DFT results

SevenNet-0 (machine-learned potential) gives Hf2ZrTiN4 in R3m (+0.5% uniaxial strain along [11-20]) a mean atomic volume of 11.3 A^3/atom.

PBEsol predicts that In2PSb in P4/mmm, #123 has a mean atomic volume of 24.2 A^3/atom.

LDA gives GeSi3O8 in C2 (-1% biaxial strain in the (100) plane) a longest center-to-vertex distance in the Si coordination polyhedron of 1.620 angstrom and an ε_zz (z normal to the (100) plane) of 0.100 %.

PET-OMat-S (machine-learned potential) gives ZrMoN2 in P-6 a mean atomic volume of 11.8 A^3/atom.

LAK gives MgAg in R-3m (remark: doubtful: it includes the strain energy of another functional's geometry) a structural energy difference relative to the P3m1 form of -20.34 meV/atom.

PBE gives Cd2Ba3Sb4 in C2/m, #12 (uniaxial [010] strain of +1%) a strain energy E_s of 0.371 meV/atom and a tension-positive uniaxial stress of 0.373 GPa.

revPBE gives Ti6BSnSi in P-6 an E_form of -0.51 eV per atom.

PBE+U gives Mn3Ba2O5 in C2/m, #12 an E_form of -2.32 eV per atom.

PBE gives TiHfPbSrO6 in Pmm2, #25 (uniaxial [100] strain of -1.2%) an orientationally averaged effective hole mass (harmonic average) of 0.526 m0.

r²SCAN gives CoPt2NiSi4 in Pm (-3% biaxial strain in the (010) plane, other dimensions held) (remark: doubtful: the average over energy may be far from the value at the Fermi level itself, and can even change the other way) a near-Fermi-level density of states (DOS, window half-width ≈ 0.2 eV) of 0.253 states/eV per atom.

PBEsol predicts that Zn3CuNi2 in P4/mmm, #123 has a near-Fermi-level density of states (DOS, window half-width ≈ 0.2 eV) of 0.353 states/eV per atom.

r²SCANh predicts that Na2Te3 in Cmce, #64 has a theoretical smallest direct gap of 1.227 eV.

PBEsol gives TaP4 in P4/mmm, #123 a highest Gamma-point phonon wavenumber of the calculated cell of 454.9 cm-1.

PBE predicts that CoSi in Fm-3m, #225 has a near-Fermi-level density of states (DOS, window half-width ≈ 0.2 eV) of 0.787 states/eV per atom, a mean magnitude of the group velocity on the Fermi surface of 4.121 10⁵ m/s and a structural energy difference relative to the P213 form of 700.2 meV/atom.

PBE predicts that Sn2NiAu in P-6m2, #187 ((0001)-plane biaxial strain: -3.6%) has a length of lattice vector a of 4.009 angstrom, a c-axis length of 11.36 angstrom, a mass per unit volume of 10.36 g/cm³, a mean nearest-neighbour distance of 2.659 angstrom, a shortest Au–X distance (X in the first shell) of 2.781 angstrom and a longest center-to-vertex distance in the Au coordination polyhedron of 3.268 angstrom.

PBEsol gives Sn3HfO8 in Pmmm, #47 a mean atomic volume of 10.9 A^3/atom.

PBEsol predicts that AlMg3 in Pm-3m, #221 has a mean atomic volume of 20.6 A^3/atom.

PET-OMAD-S (machine-learned potential) gives SnPbC2 in P-4m2, #115 a softest optical mode frequency at q = 0 (negative if unstable) of 103.8 cm-1.

PBEsol gives NiCo5Mn2 in P4/mmm, #123 (remark: doubtful) a length of lattice vector a of 2.423 angstrom, a c-axis length of 13.90 angstrom, a mass per unit volume of 9.426 g/cm³ and a mean nearest-neighbour distance of 2.421 angstrom.

Experiment gives Al2CdSe4 (I-4) a volume of 25.20 Å³/atom (diffraction). LDA gives Al2CdSe4 in Fd-3m, #227 a mean atomic volume of 22.3 A^3/atom.

In the lab, SiC (2H wurtzite, P63mc) shows a density of 3.2 g/cm³ (single crystal, X-ray density, X-ray diffraction). PBE predicts that SiC in P-6m2, #187 has a mass per unit volume of 3.648 g/cm³, a mean nearest-neighbour distance of 2.094 angstrom, a length of lattice vector a of 2.860 angstrom, a c-axis length of 2.576 angstrom and a minimum nearest-neighbour distance for Si of 2.094 angstrom.

LDA gives VNbN2 in Pmm2, #25 a near-Fermi-level density of states (DOS, window half-width ≈ 0.2 eV) of 0.141 states/eV per atom.

PBE+D3(BJ) predicts that Al2GaB3N6 in Amm2, #38 (external pressure of 1 GPa) has a mean atomic volume of 11.0 A^3/atom.

PBEsol predicts that PbZrSr2O6 in P4mm, #99 has a m_e* of 0.24 m0.